compound; symmetry; case; measured; functional; remark; result
GaTeCl; Pnnm, orthorhombic; neutral Te_i defect, 24 atoms/cell; -; HSE06@PBE; -; "calculated largest gap near E_F 2.156 eV; calculated E_LUMO − E_HOMO 2.156 eV"
SnHfS4; C2/m, monoclinic; -; -; PBE+D3(BJ); -; volume per atom 22.3 Å^3/atom
ordered In0.5Ga0.5Se; P-3m1, trigonal; -; -; PBEsol+D3(BJ); -; directionally averaged hole effective mass (harmonic mean) 0.121 m_e
bulk Janus 3R-MoSSe; -; atomically thin sheet, 3-layer stack; -; HSE06@PBE; doubtful; VBM depth below vacuum 3.85 eV
GaP (gallium(III) phosphide); -; neutral P_Ga defect, 32-atom host supercell, P-rich regime; -; PBEsol+D3(BJ); -; energy of formation 2.05 eV
ZrZn4Sb2As2; P4/mmm, tetragonal; Bi_Zr defect, 1 of 4 replaced; -; r2SCAN+rVV10; doubtful: it includes the strain energy of another functional's geometry; substitutional energy 2.93 eV
CoSbO4; Imma, orthorhombic; (110) surface plane, 4.2 Å thin film; -; GGA-PBEsol; -; EA 5.24 eV
PbZnSe2; R3m; sheet, 1 layer; -; PET-MAD-S 1.6+D3(BJ) (machine-learned potential); -; enthalpy of formation -0.48 eV atom⁻¹
ullmannite nickel antimonide sulfide; -; (001) surface plane, 11.7 Å thin film; -; r²SCAN; -; near-Fermi-level density of states (DOS, window half-width ≈ 0.2 eV) 0.386 states/eV per atom
C (carbon); R-3m, rhombohedral; atomically thin sheet, 3-layer stack; C (P63/mmc): work function 4.8 eV (film, 7 layers, Kelvin probe force microscopy in ultra-high vacuum); rev-vdW-DF2; doubtful; work function φ 4.45 eV
Nb3TiC2N2; P-6m2, hexagonal; -; -; PET-OMat-S (machine-learned potential); without LO-TO splitting; top zone-centre optical mode 697 1/cm
TaTiCN; R3m, rhombohedral; (11-20) surface plane, 9.2 Å thin film; -; r²SCAN; -; work function φ 3.54 eV